First-principles data

According to SevenNet-0 (machine-learned potential), Ti6BSi2 (P-62m) has a volume of 15 Å³ per atom. In experiments on Ti6BSi2 (P-62m), the volume is 14.86 Å³/atom (diffraction). According to PET-OMAD-S (machine-learned potential), C2NbSi (P6_3mc) has a volume of 12 Å³ per atom.